Computed values

optB86b-vdW run on orthorhombic tantalum(V) nitride (Cmcm, orthorhombic) finished: computed widest gap near the Fermi level = 1.225 eV, computed gap between filled and empty levels = 1.225 eV
HSE06 run on cubic Ba2TbSbO6(110) slab (Fm-3m, cubic), t_film = 6.0 Å finished: magnetic moment = 0.60 μB per atom
r²SCAN run on rhombohedral V3Mn4Si (R-3m, rhombohedral), Sn_V defect (8-fold site), sublattice concentration 1/12 (remark: doubtful) finished: density of states within about 0.4 eV of the Fermi level = 0.441 states/eV per atom, spin polarisation near the Fermi level = -73.26 %, net spin moment of the cell = 5.05 μB, largest spin moment on one atom = 1.670 μB
BEEF-vdW run on trigonal Mg2Zn4SSe5 (P3m1, trigonal), V_Mg^{0} defect (site 1 of 2), 48-atom supercell, elemental reference states finished: formation energy = 4.61 eV
PBEsol run on BaFeSi3, (100) film, about 8 Å thick (on the ordered crystal's own axes) finished: work function = 3.29 eV
r2SCAN+D3(BJ)-ATM run on MoO2 (Fm-3m) finished: volume = 9.9 Å³ per atom; vs measured: MoO2 (P21/c): volume 10.83 Å³/atom (diffraction)
N12 run on trigonal B3P2As (P3m1, trigonal), V_P^{0} defect (site 1 of 2), 24-atom simulation cell (remark: doubtful: the cell, or its vacuum, may be too small for this result) finished: net spin moment of the cell = 0.999 μB, largest spin moment on one atom = 0.311 μB
optB86b-vdW run on orthorhombic YGe(100) slab (Pnma, orthorhombic), t_film = 15.8 Å finished: work function = 2.79 eV
r2SCAN+D4 run on 12H-cadmium iodide (P-3m1, trigonal), free-standing 2D crystal, 2-layer finished: electron affinity = 3.82 eV
r²SCAN run on monoclinic Cd2Zn3S5(010) slab (Cm, monoclinic), t_film = 7.8 Å finished: ionization energy = 6.30 eV
PBEsol run on orthorhombic Sc8Ag4LiMg2Cu (Imm2, orthorhombic) finished: volume = 19.8 Å³ per atom
r2SCAN+D3(BJ)-ATM run on Mg6Pd5Sn (Immm), (001) surface, 13.3 Å film finished: work function = 4.06 eV